Calculated properties

Cd4Hg2SeS5 (P3m1, #156), (11-20)-plane biaxial strain: +4.5% | GGA-PBE | volume 28.5 Å³/atom
ordered HfS1.5Se0.5 (P3m1, #156) | PBE+D3(BJ) | volume 22.5 Å³/atom
cadmium(II) chloride (CdCl2) (R-3m, #166) | LDA | volume 23.4 Å³/atom; vs lab value: volume 24.94 Å³/atom (diffraction)
InGa2As2Sb (Imm2, #44), (001)-plane biaxial strain: -1% | GGA-PBEsol | volume 26.0 Å³/atom
CsInHf2O6 (P4/mmm, #123), under an applied pressure of 9 GPa | GGA-PBE | volume 13.5 Å³/atom
W3MoSe8 (Pmm2), +3% biaxial strain in the (010) plane | GFN1-xTB (tight binding) | volume 20.0 Å³/atom
FeCo2Ni (Pmmm, #47) | GGA-PBEsol | volume 10.6 Å³/atom
wurtzite AlSb (P63mc), -2.25% biaxial strain in the (10-10) plane | PET-MAD-S 1.6+D3(BJ) (machine-learned potential) | volume 28.2 Å³/atom; vs lab value: unstrained AlSb (F-43m): volume 28.86 Å³/atom (diffraction)